zinc-blende ZnSe by AM05 => volume per atom 23.1 Å3/atom; vs measured: volume 22.76 Å³/atom (diffraction)
B3 aluminium arsenide, -1% [111] uniaxial strain by DFT-PBEsol => volume per atom 22.8 Å3/atom; vs measured: unstrained AlAs (F-43m): volume 22.67 Å³/atom (diffraction)
titanium monoaluminide (I4₁/amd) by DFT (LDA) => volume per atom 15.5 Å3/atom
zinc-blende CdTe (F-43m), +1% biaxial strain in the (001) plane by DFT (LDA) => volume per atom 32.8 Å3/atom; vs measured: unstrained CdTe (F-43m): volume 34.01 Å³/atom (diffraction)
D022 NbAl3 (I4/mmm), at 15 GPa by DFT-r2SCAN => volume per atom 14.4 Å3/atom
purple plague (gold dialuminide), biaxially strained by +2% in the (001) plane by EAM (force field) => volume per atom 19.7 Å3/atom; vs measured: unstrained AuAl2 (Fm-3m): volume 18.00 Å³/atom (diffraction)
AlB2-type niobium diboride (P6/mmm), +0.5% [0001] uniaxial strain by MACE-MPA-0 (machine-learned potential) => volume per atom 9.6 Å3/atom
zinc-blende ZnTe, biaxially strained by -1% in the (001) plane by DFT-PBEsol => volume per atom 27.6 Å3/atom; vs measured: unstrained ZnTe (F-43m): volume 28.08 Å³/atom (diffraction)
3C-metallic silver by DFT-r2SCAN => volume per atom 17.3 Å3/atom; vs measured: volume 17.06 Å³/atom (diffraction)
periclase (magnesium monoxide), external pressure of 3 GPa by PET-OMat-S+D3(BJ) (machine-learned potential) => volume per atom 9.2 Å3/atom; vs measured: MgO (Fm-3m) at ambient pressure: volume 9.34 Å³/atom (diffraction)
TiAl2Ru3 (P4/mmm) by DFT-r2SCAN => volume per atom 13.7 Å3/atom
AlInO₃ (R3m), biaxially strained by +2.4% in the (0001) plane by DFT-PBE => volume per atom 11.6 Å3/atom